At the PBEsol level, Ni$_2$V (I4/mmm) (remark: doubtful: it relaxed to a cell whose proportions differ from the given one's by over 8%) shows a volume per atom of 11 Å³ per atom. Experimentally, Ni2V (Immm) has a volume of 11.57 Å³/atom (diffraction).
According to r2SCAN, AuMgRbSe$_2$ (Cmme) has a volume per atom of 29 Å³ per atom.
At the r2SCAN level, Ru$_2$MnNb (P4/mmm) shows a volume per atom of 15 Å³ per atom.
At the PBEsol level, IrRuMoMg (F$\bar{4}$3m) shows a volume per atom of 14 Å³ per atom.
At the PET-MAD-S 1.6 (machine-learned potential) level, AlZnCuBa (R3m) shows a volume per atom of 24 Å³ per atom.
According to PET-OMat-S (machine-learned potential), SrGaB2O6 (R-3) (-1% biaxial strain in the (0001) plane) has a volume per atom of 12 Å³ per atom.
According to GAM, RuGe$_2$ (I4/mcm) has a volume per atom of 15 Å³ per atom.
At the HSE06 level, PtMo$_3$Nb$_2$Ta$_2$ (Pmmm) shows a volume per atom of 16 Å³ per atom.
At the PBEsol level, LiSe (Cmce) shows a volume per atom of 18 Å³ per atom.
According to HSE06, ordered In$_{0.8}$Ga$_{0.2}$As$_{0.2}$Sb$_{0.8}$ (R3m) (P = 6 GPa) has a volume per atom of 29 Å³ per atom.
According to r2SCAN, Zn$_3$Ca$_2$O$_5$ (R3m) has a volume per atom of 14 Å³ per atom.
At the r2SCAN+SOC level, ordered PbGe$_{0.25}$Sn$_{0.75}$ (Cmm2) shows a volume per atom of 37 Å³ per atom.
According to PET-MAD-S 1.6+D3(BJ) (machine-learned potential), BSe (boron monoselenide) (P$\bar{3}$m1) has a volume per atom of 16 Å³ per atom.
According to MACE-MPA-0 (machine-learned potential), NiCoMn$_2$Y$_2$Ge$_4$ (C222) has a volume per atom of 17 Å³ per atom.
According to AM05, Sc2SeTe (R-3m) has a volume per atom of 22 Å³ per atom.
According to r2SCAN, RbLiCaSe2 (I-4m2) has a volume per atom of 31 Å³ per atom.
According to Stillinger-Weber (force field), CdHgSeTe (Pm) (-0.8% uniaxial strain along [001]) has a volume per atom of 31 Å³ per atom.
According to SCAN+rVV10, AgCoS2 (C2/m) has a volume per atom of 17 Å³ per atom.
According to PBEsol, VMnInCl$_6$ (P312) has a volume per atom of 26 Å³ per atom.
According to PET-OMat-S (machine-learned potential), Ca2MoInN (P4/mmm) has a volume per atom of 20 Å³ per atom.
At the optB88-vdW level, CuAu-I-type MnPt (biaxial ε$_∥$ = +1.5%, (110) plane) shows a volume per atom of 15 Å³ per atom. Measurements on unstrained MnPt (P4/mmm) find a volume of 13.79 Å³/atom (diffraction).
At the PBEsol level, FeCuN (P4/nmm) (at 12 GPa) shows a volume per atom of 9 Å³ per atom.
According to r2SCAN, Al$_2$Ag$_4$Y$_5$Gd (I4/mmm) has a volume per atom of 24 Å³ per atom.
According to PBEsol, Ti2AlN (P63/mmc) (-1% uniaxial strain along [1-100]) has a volume per atom of 13 Å³ per atom.
According to r2SCAN, Sn$_2$Pd$_2$Ba (C2/m) has a volume per atom of 25 Å³ per atom.
At the r2SCAN+D3(BJ)-ATM level, TiF (titanium monofluoride) (R$\bar{3}$m) shows a volume per atom of 13 Å³ per atom.
According to MS2, In3GaP2As2 (P3m1) has a volume per atom of 26 Å³ per atom.
At the PBEsol level, AgAlO2 (P63/mmc) (+3% uniaxial strain along [0001]) shows a volume per atom of 11 Å³ per atom. As measured, unstrained AgAlO2 (P63/mmc) has a volume of 11.09 Å³/atom (diffraction).
According to HSE06, ZnNi$_2$Pd (P4/mmm) has a volume per atom of 13 Å³ per atom.
According to LDA, chalcopyrite silver indium sulfide (I$\bar{4}$2d) has a volume per atom of 23 Å³ per atom. When it is measured, the volume is 24.16 Å³/atom (diffraction).
According to PET-OMat-S (machine-learned potential), elpasolite AlLiK$_2$H$_6$ (P = 1.5 GPa) has a volume per atom of 11 Å³ per atom.
According to PBEsol, ordered In$_{0.5}$Ga$_{0.5}$Sb$_{0.25}$As$_{0.75}$ (P4mm) has a volume per atom of 22 Å³ per atom.